Computed values

Measurements on ClNaO2 (C2/c) find b = 6.442 Å (diffraction, on the paper's own axes) and a density of 2.468 g/cm³. Calculations on ClNaO2 in C2/c, No. 15 with r²SCAN yield a lattice constant a of 6.516 Å, a lattice constant b of 6.385 Å, a lattice constant c of 6.431 Å, a density of 2.550 g/cm³, a mean distance to the nearest neighbour of 1.778 Å and a β of the conventional cell of 118.3 °.